Relaxed structures from a DFT study of Re on Zr's site in Pb2ZrTiO6 (R3m)

They can include metastable forms and reference structures, such as a clean host or a free molecule. Learned potentials proposed many of the starting structures, and made any amorphous part.

A periodic cell (O36Pb12ReTi6Zr5, charge +2, atomic moments summing to 1 μB), relaxed in HSE06 with forces of up to 0.20 eV/Å left:
60
Lattice="5.7339 -6.621 -4.7477 -2.867 8.2762 -4.7477 5.7339 6.621 4.7477" pbc="T T T"
O 4.266 2.595 -7.762
Ti 2.822 1.598 -6.199
O 5.834 -1.667 -5.31
O 4.304 0.865 -5.324
O 2.841 3.327 -5.302
O 1.35 5.805 -5.258
O 7.069 5.797 -5.257
O 4.229 5.87 -5.332
Pb 5.886 3.234 -4.816
Pb 0.182 3.317 -4.784
Zr 5.674 -0.028 -3.888
Zr 8.662 4.938 -3.893
Zr 2.937 4.95 -3.859
O 1.259 9.196 -3.056
O 7.269 -0.816 -2.902
O 5.822 1.759 -2.852
O 1.376 4.13 -2.871
O 7.102 4.16 -2.855
O 8.564 6.734 -2.873
O 2.785 6.782 -2.881
O 4.111 9.134 -2.869
O 4.219 -0.859 -2.799
O 0.128 1.748 -2.824
O 4.427 4.158 -2.79
O 7.262 9.086 -2.828
Pb 5.82 -3.394 -2.456
Pb 2.687 1.524 -2.521
Pb 8.385 1.609 -2.468
Pb 5.923 6.374 -2.503
Pb 0.156 6.558 -2.453
Ti 2.906 -1.654 -1.48
Ti 8.632 -1.616 -1.464
Ti -0.1 3.306 -1.535
Ti 5.669 3.263 -1.462
Ti 2.997 8.215 -1.458
O 7.186 2.504 -0.563
O 1.418 7.523 -0.615
O 2.785 9.942 -0.587
O 4.249 12.46 -0.562
O 8.517 0.002 -0.531
O 2.783 0.075 -0.519
O 1.589 2.465 -0.525
O 4.294 2.517 -0.463
O 10.103 2.491 -0.491
O 5.836 4.97 -0.528
O 4.28 7.46 -0.483
O 7.204 7.472 -0.506
Pb 5.856 -0.1 -0.116
Pb 2.746 4.933 -0.056
Pb 0.051 -0.056 -0.048
Pb 8.459 4.892 -0.025
Re 2.827 1.68 0.763
Zr 8.625 1.636 0.918
Zr 5.677 6.582 0.919
O 2.721 3.293 1.768
O 8.495 3.416 1.911
O 4.211 5.688 1.941
O 7.264 5.822 1.892
O 4.403 10.692 1.941
Pb 5.881 3.261 2.286

A periodic cell (O36Pb12ReTi6Zr5, charge +1, atomic moments summing to 1.9 μB), relaxed in HSE06 with forces of up to 0.12 eV/Å left:
60
Lattice="5.7339 -6.621 -4.7477 -2.867 8.2762 -4.7477 5.7339 6.621 4.7477" pbc="T T T"
O 4.291 2.594 -7.769
Ti 2.82 1.614 -6.208
O 5.827 -1.642 -5.316
O 4.312 0.884 -5.341
O 2.857 3.325 -5.315
O 1.355 5.785 -5.266
O 4.238 5.86 -5.32
O 7.083 5.805 -5.241
Pb 5.899 3.223 -4.856
Pb 0.137 3.34 -4.758
Zr 5.661 -0.02 -3.888
Zr 2.936 4.947 -3.868
Zr 8.67 4.936 -3.872
O 1.348 9.195 -2.976
O 7.258 -0.794 -2.904
O 5.811 1.771 -2.861
O 1.383 4.118 -2.878
O 8.578 6.742 -2.878
O 2.791 6.767 -2.876
O 4.125 9.135 -2.864
O 7.272 9.079 -2.851
O 4.215 -0.874 -2.817
O 4.417 4.16 -2.784
O 7.092 4.172 -2.844
Pb 5.861 -3.385 -2.461
Pb 2.662 1.533 -2.504
Pb 5.911 6.369 -2.508
Pb 0.143 6.596 -2.456
Pb 8.41 1.53 -2.445
Ti 2.897 -1.656 -1.474
Ti 8.633 -1.684 -1.495
Ti -0.053 3.3 -1.501
Ti 5.674 3.266 -1.487
Ti 2.965 8.229 -1.476
O 7.166 2.499 -0.565
O 1.405 7.547 -0.606
O 2.791 9.948 -0.566
O 4.255 12.447 -0.565
O 2.832 0.033 -0.517
O 8.536 -0.002 -0.546
O 1.536 2.527 -0.541
O 4.276 2.511 -0.469
O 10.098 2.501 -0.499
O 5.825 4.967 -0.529
O 4.267 7.478 -0.501
O 7.204 7.472 -0.521
Pb 5.781 -0.062 -0.066
Pb 2.735 4.866 -0.04
Pb 8.467 4.876 -0.015
Re 2.857 1.664 0.761
Zr 8.625 1.625 0.893
Zr 5.668 6.584 0.899
O 2.755 3.363 1.843
O 8.49 3.409 1.888
O 7.267 5.835 1.888
O 5.856 8.368 1.913
O 4.421 10.702 1.922
O 4.219 5.727 1.952
Pb 5.817 3.207 2.281
Pb 5.759 6.551 4.697

A periodic cell (O36Pb12ReTi6Zr5, atomic moments summing to 2.9 μB), relaxed in HSE06:
60
Lattice="5.7339 -6.621 -4.7477 -2.867 8.2762 -4.7477 5.7339 6.621 4.7477" pbc="T T T"
O 4.263 2.464 -7.691
Ti 2.863 1.647 -6.226
O 5.809 -1.691 -5.26
O 4.308 0.85 -5.321
O 2.873 3.316 -5.314
O 1.362 5.781 -5.252
O 4.276 5.804 -5.319
O 7.094 5.751 -5.291
Pb 5.875 3.323 -4.815
Pb 0.113 3.318 -4.747
Zr 5.681 -0.008 -3.874
Zr 2.909 4.963 -3.859
Zr 8.687 4.966 -3.881
O 7.262 -0.834 -2.886
O 1.411 4.031 -2.873
O 7.111 4.145 -2.88
O 2.822 6.739 -2.866
O 8.536 6.726 -2.874
O 1.376 9.032 -2.924
O 4.148 9.117 -2.865
O 7.26 9.09 -2.855
O 4.22 -0.878 -2.82
O 5.806 1.765 -2.85
O 4.426 4.142 -2.814
Pb 5.924 -3.4 -2.472
Pb 2.6 1.563 -2.526
Pb 5.917 6.432 -2.485
Pb 0.111 6.893 -2.493
Pb 8.464 1.645 -2.417
Ti 2.913 -1.662 -1.49
Ti 8.613 -1.646 -1.48
Ti -0.04 3.344 -1.48
Ti 5.664 3.259 -1.499
Ti 2.935 8.251 -1.478
O 1.44 2.465 -0.55
O 7.188 2.494 -0.581
O 5.842 4.972 -0.565
O 1.425 7.488 -0.573
O 2.802 9.937 -0.57
O 4.256 12.436 -0.59
O 2.847 0.008 -0.527
O 8.584 -0.018 -0.55
O 4.337 2.501 -0.459
O 10.048 2.487 -0.545
O 4.269 7.473 -0.522
O 7.205 7.488 -0.537
Pb 0.04 0.029 -0.011
Pb 5.688 0.018 0.005
Pb 2.736 4.9 -0.01
Pb 8.497 4.905 -0.015
Re 2.857 1.662 0.726
Zr 8.608 1.645 0.897
Zr 5.667 6.58 0.873
O 2.732 3.333 1.826
O 8.509 3.42 1.876
O 4.227 5.667 1.905
O 7.267 5.829 1.869
O 5.829 8.338 1.885
O 4.415 10.682 1.897
Pb 5.748 3.263 2.312

A periodic cell (O36Pb12ReTi6Zr5, charge -3), relaxed in HSE06 with forces of up to 0.11 eV/Å left:
60
Lattice="5.7339 -6.621 -4.7477 -2.867 8.2762 -4.7477 5.7339 6.621 4.7477" pbc="T T T"
O 4.295 2.387 -7.611
Ti 2.872 1.664 -6.231
O 7.143 5.716 -5.371
O 4.3 0.855 -5.287
O 2.965 3.273 -5.295
O 1.434 5.579 -5.317
O 4.349 5.725 -5.339
O 5.524 -1.635 -5.225
O 0.001 7.842 -4.994
Pb 5.718 3.318 -4.759
Pb 0.014 3.331 -4.733
Zr 5.697 -0.012 -3.853
Zr 2.852 4.949 -3.884
Zr 8.607 5.004 -3.936
O 7.221 -0.947 -2.881
O 7.137 4.039 -2.924
O 2.872 6.711 -2.91
O 8.654 6.694 -2.893
O 1.415 8.975 -2.874
O 4.178 9.103 -2.897
O 7.292 9.083 -2.879
O 5.68 1.757 -2.817
O 1.338 4.102 -2.838
O 4.444 4.199 -2.838
O 4.195 -0.794 -2.73
Pb 6.092 -3.437 -2.541
Pb -0.048 6.948 -2.536
Pb 2.644 11.402 -2.502
Pb 8.622 1.854 -2.449
Pb 5.689 6.594 -2.397
Pb 2.85 1.508 -2.287
Ti 2.899 -1.811 -1.458
Ti 8.603 -1.606 -1.5
Ti 5.731 3.334 -1.488
Ti -0.006 3.399 -1.457
Ti 2.826 8.23 -1.496
O 8.605 -0.055 -0.57
O 7.238 2.513 -0.604
O 9.976 2.473 -0.607
O 5.872 5.06 -0.591
O 4.298 7.453 -0.591
O 7.18 7.497 -0.574
O 2.762 9.866 -0.602
O 4.311 12.16 -0.632
O 1.433 7.423 -0.522
O 1.284 2.705 -0.408
O 4.437 2.684 -0.427
Pb 0.233 0.147 -0.022
Pb 5.513 0.083 -0.008
Pb 2.869 4.847 0.018
Pb 8.616 4.919 0.007
Re 2.857 1.585 0.536
Zr 8.613 1.623 0.863
Zr 5.763 6.613 0.913
O 2.823 3.306 1.754
O 8.613 3.413 1.784
O 4.229 5.671 1.84
O 4.306 10.6 1.82
O 5.757 8.337 1.935
O 7.252 5.807 1.986

A periodic cell (O36Pb12ReTi6Zr5, charge +3), relaxed in DD-RSH-CAM with forces of up to 0.23 eV/Å left:
60
Lattice="5.7339 -6.621 -4.7477 -2.867 8.2762 -4.7477 5.7339 6.621 4.7477" pbc="T T T"
O 4.43 2.524 -7.898
Ti 2.759 1.596 -6.167
O 4.316 0.865 -5.356
O 5.742 -1.686 -5.317
O 2.926 3.294 -5.329
O 4.318 5.809 -5.329
O 7.134 5.79 -5.304
O 1.449 5.853 -5.314
Pb 5.681 3.286 -4.785
Pb 2.906 -1.654 -4.726
Pb -0.001 3.327 -4.704
Zr 5.761 0.009 -3.854
Zr 2.863 4.98 -3.873
Zr 8.583 4.983 -3.882
O 1.31 9.144 -3.125
O 7.251 -0.955 -2.862
O 4.204 -0.86 -2.888
O 5.69 1.75 -2.858
O 1.328 4.085 -2.876
O 4.354 4.099 -2.854
O 8.596 6.749 -2.873
O 2.846 6.759 -2.878
O 7.054 4.098 -2.819
O 4.157 9.099 -2.847
O 7.333 9.102 -2.848
Pb 2.923 1.69 -2.513
Pb 5.717 -3.249 -2.394
Pb 8.656 1.84 -2.408
Pb 5.732 6.449 -2.411
Pb 0.013 6.58 -2.386
Ti 2.88 -1.651 -1.489
Ti -0.002 3.305 -1.487
Ti 5.78 3.307 -1.501
Ti 8.613 -1.527 -1.424
Ti 2.973 8.231 -1.43
O 2.879 0.107 -0.586
O 1.527 2.445 -0.574
O 4.194 2.401 -0.57
O 5.665 4.928 -0.557
O 1.448 7.431 -0.602
O 2.808 9.906 -0.568
O 8.614 -0.001 -0.468
O 7.14 2.495 -0.534
O 10.043 2.491 -0.54
O 4.265 7.405 -0.5
O 7.171 7.415 -0.495
O 4.315 12.419 -0.531
Pb 5.835 -0.027 -0.054
Pb 2.854 5.051 -0.065
Pb 11.403 -0.03 -0.035
Re 2.884 1.652 0.701
Zr 8.622 1.669 0.966
Zr 5.72 6.579 0.959
O 2.851 3.159 1.623
O 8.619 3.421 1.948
O 4.196 5.651 1.914
O 7.219 5.683 1.922
O 5.691 8.344 1.913
O 4.33 10.66 1.912
Pb 5.819 3.347 2.363

A periodic cell (O36Pb12ReTi6Zr5, charge +2, atomic moments summing to 1 μB), relaxed in DD-RSH-CAM with forces of up to 0.15 eV/Å left:
60
Lattice="5.7339 -6.621 -4.7477 -2.867 8.2762 -4.7477 5.7339 6.621 4.7477" pbc="T T T"
O 4.26 2.59 -7.786
Ti 2.824 1.602 -6.193
O 5.841 -1.664 -5.316
O 4.328 0.894 -5.339
O 2.828 3.324 -5.307
O 1.353 5.809 -5.264
O 7.063 5.785 -5.27
O 4.237 5.87 -5.333
Pb 5.884 3.235 -4.794
Pb 0.185 3.319 -4.764
Pb -2.817 8.219 -4.778
Zr 5.675 -0.024 -3.878
Zr 2.944 4.949 -3.852
Zr 8.667 4.946 -3.886
O 1.242 9.177 -3.104
O 7.247 -0.842 -2.904
O 1.373 4.125 -2.881
O 7.107 4.144 -2.857
O 8.546 6.731 -2.872
O 2.782 6.772 -2.867
O 4.119 9.128 -2.863
O 4.205 -0.87 -2.822
O 0.135 1.745 -2.825
O 5.847 1.755 -2.843
O 4.435 4.16 -2.801
O 7.283 9.098 -2.843
Pb 2.707 1.536 -2.507
Pb 5.937 6.377 -2.478
Pb 5.832 -3.381 -2.429
Pb 8.405 1.649 -2.423
Pb 0.172 6.572 -2.425
Ti 2.907 -1.659 -1.484
Ti 8.633 -1.601 -1.457
Ti -0.097 3.311 -1.538
Ti 5.669 3.271 -1.461
Ti 3.013 8.216 -1.443
O 2.741 0.07 -0.559
O 1.571 2.46 -0.551
O 1.432 7.514 -0.615
O 2.773 9.935 -0.588
O 4.253 12.45 -0.563
O 8.499 0 -0.529
O 4.276 2.51 -0.504
O 7.184 2.522 -0.548
O 10.077 2.498 -0.52
O 5.821 4.968 -0.531
O 4.297 7.479 -0.472
O 7.203 7.459 -0.52
Pb 5.866 -0.096 -0.082
Pb 2.755 4.931 -0.033
Pb 8.47 4.894 -0.008
Re 2.815 1.678 0.747
Zr 8.633 1.64 0.924
Zr 5.673 6.585 0.927
O 2.705 3.282 1.735
O 8.496 3.411 1.914
O 4.199 5.684 1.935
O 7.255 5.801 1.878
O 4.407 10.691 1.928
Pb 5.882 3.262 2.311

A periodic cell (O36Pb12ReTi6Zr5, atomic moments summing to 2.9 μB), relaxed in DD-RSH-CAM with forces of up to 0.14 eV/Å left:
60
Lattice="5.7339 -6.621 -4.7477 -2.867 8.2762 -4.7477 5.7339 6.621 4.7477" pbc="T T T"
O 4.261 2.439 -7.71
Ti 2.872 1.649 -6.225
O 5.802 -1.696 -5.269
O 4.324 0.873 -5.325
O 2.899 3.311 -5.319
O 1.369 5.78 -5.27
O 4.288 5.795 -5.314
O 7.097 5.754 -5.307
Pb 5.864 3.323 -4.789
Pb 0.109 3.317 -4.734
Zr 5.688 -0.002 -3.868
Zr 2.915 4.968 -3.852
Zr 8.684 4.963 -3.879
O 7.232 -0.868 -2.893
O 1.397 4.036 -2.891
O 7.102 4.138 -2.891
O 2.796 6.739 -2.865
O 8.527 6.714 -2.875
O 1.381 9.034 -2.935
O 4.139 9.119 -2.869
O 7.263 9.082 -2.872
O 4.209 -0.881 -2.847
O 5.812 1.762 -2.837
O 4.421 4.149 -2.812
Pb 5.941 -3.385 -2.45
Pb 2.611 1.566 -2.5
Pb 0.123 6.904 -2.474
Pb 8.483 1.67 -2.385
Pb 5.923 6.45 -2.449
Ti 2.924 -1.675 -1.495
Ti 8.612 -1.634 -1.473
Ti -0.041 3.349 -1.485
Ti 5.667 3.268 -1.497
Ti 2.943 8.25 -1.466
O 2.856 0.01 -0.555
O 8.567 -0.01 -0.562
O 1.441 2.464 -0.567
O 7.193 2.515 -0.57
O 10.045 2.479 -0.557
O 5.833 4.972 -0.563
O 1.424 7.494 -0.578
O 7.199 7.48 -0.564
O 2.79 9.933 -0.577
O 4.27 12.429 -0.586
O 4.324 2.498 -0.488
O 4.288 7.493 -0.519
Pb 0.045 0.026 0.005
Pb 5.682 0.032 0.024
Pb 2.736 4.891 0.007
Pb 8.511 4.915 0.01
Re 2.857 1.66 0.725
Zr 8.607 1.648 0.909
Zr 5.668 6.577 0.883
O 2.712 3.335 1.806
O 8.511 3.42 1.867
O 4.212 5.67 1.901
O 7.256 5.814 1.858
O 5.852 8.332 1.877
O 4.395 10.643 1.885
Pb 5.742 3.262 2.336

A periodic cell (O36Pb12ReTi6Zr5, charge -1, atomic moments summing to 2 μB), relaxed in DD-RSH-CAM with forces of up to 0.14 eV/Å left:
60
Lattice="5.7339 -6.621 -4.7477 -2.867 8.2762 -4.7477 5.7339 6.621 4.7477" pbc="T T T"
O 4.198 2.476 -7.656
Ti 2.904 1.679 -6.24
O 5.683 -1.698 -5.29
O 4.3 0.881 -5.346
O 2.787 3.292 -5.308
O 4.313 5.735 -5.302
O 7.09 5.741 -5.283
O 1.463 5.796 -5.256
Pb 5.823 3.357 -4.785
Pb 2.938 -1.677 -4.727
Pb 0.144 3.31 -4.737
Zr 5.767 0.019 -3.904
Zr 2.892 4.998 -3.859
Zr 8.673 4.95 -3.87
O 7.209 -0.933 -2.884
O 4.206 -0.809 -2.942
O 5.679 1.736 -2.863
O 1.34 4.061 -2.874
O 7.043 4.099 -2.858
O 2.774 6.74 -2.853
O 8.505 6.703 -2.865
O 1.337 9.001 -2.94
O 7.195 8.999 -2.863
O 4.135 9.091 -2.867
O 4.337 4.047 -2.847
Pb 5.988 6.597 -2.455
Pb 0.174 6.9 -2.52
Pb 5.898 -3.267 -2.425
Pb 2.968 1.65 -2.415
Pb 8.702 1.684 -2.397
Ti 2.912 -1.684 -1.544
Ti 8.63 -1.663 -1.485
Ti 5.752 3.318 -1.516
Ti 0.011 3.362 -1.49
Ti 2.957 8.262 -1.468
O 8.564 -0.039 -0.586
O 7.13 2.442 -0.598
O 10.026 2.446 -0.575
O 5.713 4.939 -0.571
O 7.168 7.439 -0.563
O 1.412 7.471 -0.595
O 2.766 9.904 -0.561
O 2.772 0.129 -0.516
O 4.274 2.475 -0.512
O 1.428 2.558 -0.508
O 4.258 7.461 -0.522
O 4.173 12.378 -0.527
Pb 0.134 -0.008 -0.028
Pb 5.646 0.085 0.005
Pb 2.891 4.893 0.023
Re 2.823 1.693 0.756
Zr 8.615 1.618 0.871
Zr 5.749 6.597 0.883
O 8.558 3.361 1.821
O 2.795 3.377 1.857
O 4.217 5.692 1.889
O 7.21 5.695 1.875
O 5.717 8.32 1.888
O 4.343 10.62 1.907
Pb 5.811 3.323 2.359
